monoclinic ordered W0.5Mo0.5N (space group No. 9); MACE-MPA-0 (machine-learned potential) (remark: doubtful); E_form: -0.30 eV per atom
tetragonal Ru2NiSi6 (space group No. 139); LAK (remark: doubtful: it includes the strain energy of another functional's geometry); E_form: -0.18 eV per atom
Ba4HfSnPb2O12 (space group P4/mmm); MACE-MPA-0 (machine-learned potential); E_form: -2.38 eV per atom
PtNi5 (space group P2/m); MACE-MPA-0 (machine-learned potential); E_form: -0.02 eV per atom
rhombohedral cadmium hafnate (CdHfO3) (space group No. 161); SevenNet-0 (machine-learned potential); E_form: -2.56 eV per atom
La2Ag4CdGa (space group R-3m); LDA; E_form: -0.27 eV per atom
KNaBr3 (space group R-3c); LAK (remark: doubtful: it includes the strain energy of another functional's geometry); E_form: -1.46 eV per atom
InGaO2 (space group Cmmm); PBE; E_form: -1.30 eV per atom
YTaO4 (space group P-4m2); PBE; E_form: -3.03 eV per atom; vs observed: YTaO4 (M' monoclinic, P2/c): formation enthalpy -2067 kJ/mol (powder, 298 K, oxide melt solution calorimetry with literature oxide enthalpies)
MgPbSn (space group Fmmm); r2SCAN+rVV10 (remark: doubtful: it includes the strain energy of another functional's geometry); E_form: 0.00 eV per atom
NaCd2 (space group Fd-3m); LDA (remark: doubtful: it includes the strain energy of another functional's geometry); E_form: -0.07 eV per atom; vs observed: NaCd2 (γ): formation enthalpy -35 kJ/mol
rhombohedral BaAl2HfO6 (space group No. 155); rSCAN (remark: doubtful: it includes the strain energy of another functional's geometry); E_form: -3.12 eV per atom
monoclinic CdHg2Te3 (space group No. 8); PBEsol+D3; E_form: -0.14 eV per atom
cubic LuIn3 (space group No. 221); PBEsol; E_form: -0.39 eV per atom
Ni5AuSn2 (space group Amm2); PBE; E_form: -0.02 eV per atom
hexagonal Sc2InGaO6 (space group No. 187); PBEsol; E_form: -2.61 eV per atom
CaMg2Br6, two-dimensional crystal; SevenNet-0 (machine-learned potential); E_form: -1.81 eV per atom
cubic GeHf5N8 (space group No. 216); r2SCAN (remark: doubtful: it includes the strain energy of another functional's geometry); E_form: -1.52 eV per atom
monoclinic C2Si3 (space group No. 8); PBE (remark: doubtful: it includes the strain energy of another functional's geometry); E_form: 0.08 eV per atom
tetragonal Sr2TiSnO6 (space group No. 87); r2SCAN; E_form: -3.00 eV per atom
monoclinic ordered ZrSi0.75Ge0.25 (space group No. 10); PBEsol; E_form: -0.65 eV per atom
monoclinic RbMg4ScAs4 (space group No. 10); LDA (remark: doubtful: it includes the strain energy of another functional's geometry); E_form: -0.70 eV per atom
orthorhombic AlBAs2 (space group No. 51); LDA; E_form: 0.41 eV per atom
trigonal CdBeSeTe (space group No. 156); PET-OMat-S (machine-learned potential); E_form: -0.36 eV per atom
tetragonal Ba2ZrPbO6 (space group No. 87); r2SCAN; E_form: -2.83 eV per atom
rhombohedral MoSn3S8 (space group No. 166); PBE (remark: doubtful: it includes the strain energy of another functional's geometry); E_form: -0.36 eV per atom
cubic Na2KScF6 (space group No. 225); PBEsol; E_form: -3.08 eV per atom
Ge3As4 (space group I-43d); PBEsol (remark: doubtful); E_form: 0.18 eV per atom
orthorhombic Ag2GaAlS4 (space group No. 40); LDA (remark: doubtful: it includes the strain energy of another functional's geometry); E_form: -0.65 eV per atom
orthorhombic ordered W0.375Mo0.625N (space group No. 25), ordered, space group Pmm2, 56% unlike pairs; LDA; E_form: -0.73 eV per atom
orthorhombic Ag5PS4Cl2 (space group No. 38); PBEsol; E_form: -0.30 eV per atom
tetragonal BaReSbBi (space group No. 139); PBE (remark: doubtful: it includes the strain energy of another functional's geometry); E_form: 0.05 eV per atom